Computed values

crystal  symmetry  case  experiment  method  average volume per atom [Å^3/atom]
AlAsS2  P2/c, monoclinic  at a pressure of 3 GPa  -  r²SCAN  19
LaFCl2  P63/mmc, hexagonal  -1.6% biaxial strain parallel to (0001)  -  HSE06+D3  24
scandia  R3m, rhombohedral  -  Sc2O3 (Ia-3): volume 11.92 Å³/atom (diffraction)  rigid-ion Morse (force field)  13
AlB4N5  Imm2, orthorhombic  -  -  GGA-PBEsol  7
anti-CdCl2-type Cs2O  R-3m  -  volume 33.10 Å³/atom (diffraction)  MACE-MPA-0 (machine-learned potential)  38
Au2Ag3Pd5Mg2  Cm, monoclinic  -  -  EAM (force field)  17
cyclohexasulfur (sulfur)  -  at a pressure of 0.5 GPa  S (R-3) at ambient pressure: volume 23.56 Å³/atom (183 K, diffraction)  r2SCAN+D3(BJ)  22
MnRbTe2  I-4m2, tetragonal  -  -  LDA  31